DFT results

Sc<sub>2</sub>Ti<sub>2</sub>Sn<sub>2</sub>O (No. 139)
functional: GGA-PBEsol
elastic stiffness coefficient c<sub>33</sub>: 204.2 GPa
elastic stiffness coefficient c<sub>44</sub>: 25.29 GPa
isotropic Poisson ratio (VRH): 0.359
longitudinal sound velocity v<sub>l</sub> (polycrystalline): 5.120 km/s
isotropic aggregate V<sub>S</sub>: 2.404 km/s
Debye temperature derived from elastic moduli: 308.3 K

V<sub>4</sub>Au<sub>2</sub>CN (No. 164)
functional: GGA-PBEsol
elastic stiffness coefficient c<sub>33</sub>: 363.8 GPa
elastic stiffness coefficient c<sub>44</sub>: 82.94 GPa
isotropic Poisson ratio (VRH): 0.304
longitudinal sound velocity v<sub>l</sub> (polycrystalline): 5.715 km/s
isotropic aggregate V<sub>S</sub>: 3.034 km/s
Debye temperature derived from elastic moduli: 440.7 K

Sc<sub>4</sub>RhPt<sub>2</sub>Zn (No. 166)
functional: GGA-PBEsol
elastic stiffness coefficient c<sub>33</sub>: 207.4 GPa
elastic stiffness coefficient c<sub>44</sub>: 48.47 GPa
isotropic Poisson ratio (VRH): 0.329
longitudinal sound velocity v<sub>l</sub> (polycrystalline): 4.742 km/s
isotropic aggregate V<sub>S</sub>: 2.394 km/s
Debye temperature derived from elastic moduli: 309.8 K

Y<sub>4</sub>SiAs<sub>2</sub>Se (No. 119)
functional: GGA-PBEsol
elastic stiffness coefficient c<sub>33</sub>: 196.8 GPa
elastic stiffness coefficient c<sub>44</sub>: 36.55 GPa
isotropic Poisson ratio (VRH): 0.238
longitudinal sound velocity v<sub>l</sub> (polycrystalline): 5.260 km/s
isotropic aggregate V<sub>S</sub>: 3.084 km/s
Debye temperature derived from elastic moduli: 354.8 K

Sc<sub>4</sub>GaC<sub>2</sub>Bi (No. 187)
functional: GGA-PBEsol
elastic stiffness coefficient c<sub>33</sub>: 168.5 GPa
elastic stiffness coefficient c<sub>44</sub>: 49.40 GPa
isotropic Poisson ratio (VRH): 0.247
longitudinal sound velocity v<sub>l</sub> (polycrystalline): 5.507 km/s
isotropic aggregate V<sub>S</sub>: 3.191 km/s
Debye temperature derived from elastic moduli: 405.6 K

Co<sub>2</sub>PtAl<sub>3</sub> (No. 123)
functional: GGA-PBEsol
elastic stiffness coefficient c<sub>33</sub>: 256.6 GPa
elastic stiffness coefficient c<sub>44</sub>: 118.3 GPa
isotropic Poisson ratio (VRH): 0.279
longitudinal sound velocity v<sub>l</sub> (polycrystalline): 6.138 km/s
isotropic aggregate V<sub>S</sub>: 3.400 km/s
Debye temperature derived from elastic moduli: 488.8 K

ZrIrSb (P-42m)
functional: GGA-PBEsol
elastic stiffness coefficient c<sub>33</sub>: 237.5 GPa
elastic stiffness coefficient c<sub>44</sub>: 57.22 GPa
highest phonon frequency at q = 0 for the cell used in the calculation: 251.7 cm⁻¹
isotropic Poisson ratio (VRH): 0.319
longitudinal sound velocity v<sub>l</sub> (polycrystalline): 4.703 km/s
isotropic aggregate V<sub>S</sub>: 2.424 km/s
measured: ZrIrSb (F-43m): longitudinal speed of sound = 4.479 km/s (polycrystal, 97% dense, 295 K, ultrasonic measurement), transverse speed of sound = 2.486 km/s (polycrystal, 97% dense, 295 K, ultrasonic measurement)

Sc<sub>4</sub>Pd<sub>2</sub>AuIn (No. 166)
functional: GGA-PBEsol
elastic stiffness coefficient c<sub>33</sub>: 163.8 GPa
elastic stiffness coefficient c<sub>44</sub>: 29.20 GPa
isotropic Poisson ratio (VRH): 0.360
longitudinal sound velocity v<sub>l</sub> (polycrystalline): 4.426 km/s
isotropic aggregate V<sub>S</sub>: 2.071 km/s
Debye temperature derived from elastic moduli: 260.7 K

Ta<sub>4</sub>GeSi (No. 124)
functional: GGA-PBEsol
elastic stiffness coefficient c<sub>33</sub>: 317.9 GPa
elastic stiffness coefficient c<sub>44</sub>: 129.8 GPa
isotropic Poisson ratio (VRH): 0.291
longitudinal sound velocity v<sub>l</sub> (polycrystalline): 5.074 km/s
isotropic aggregate V<sub>S</sub>: 2.754 km/s
Debye temperature derived from elastic moduli: 361.8 K

Mg4GaPb (P4/mmm)
functional: GGA-PBEsol
elastic stiffness coefficient c<sub>33</sub>: 71.34 GPa
elastic stiffness coefficient c<sub>44</sub>: 26.29 GPa
isotropic Poisson ratio (VRH): 0.256
longitudinal sound velocity v<sub>l</sub> (polycrystalline): 4.158 km/s
isotropic aggregate V<sub>S</sub>: 2.380 km/s
Debye temperature derived from elastic moduli: 271.6 K

SrMgHfPt<sub>2</sub> (No. 119)
functional: GGA-PBEsol
elastic stiffness coefficient c<sub>33</sub>: 148.8 GPa
elastic stiffness coefficient c<sub>44</sub>: 25.01 GPa
isotropic Poisson ratio (VRH): 0.363
longitudinal sound velocity v<sub>l</sub> (polycrystalline): 3.568 km/s
isotropic aggregate V<sub>S</sub>: 1.656 km/s
Debye temperature derived from elastic moduli: 198.1 K

Ti<sub>3</sub>NbRu<sub>4</sub> (No. 123)
functional: GGA-PBEsol
elastic stiffness coefficient c<sub>33</sub>: 395.9 GPa
elastic stiffness coefficient c<sub>44</sub>: 92.91 GPa
isotropic Poisson ratio (VRH): 0.311
longitudinal sound velocity v<sub>l</sub> (polycrystalline): 6.416 km/s
isotropic aggregate V<sub>S</sub>: 3.363 km/s
Debye temperature derived from elastic moduli: 459.8 K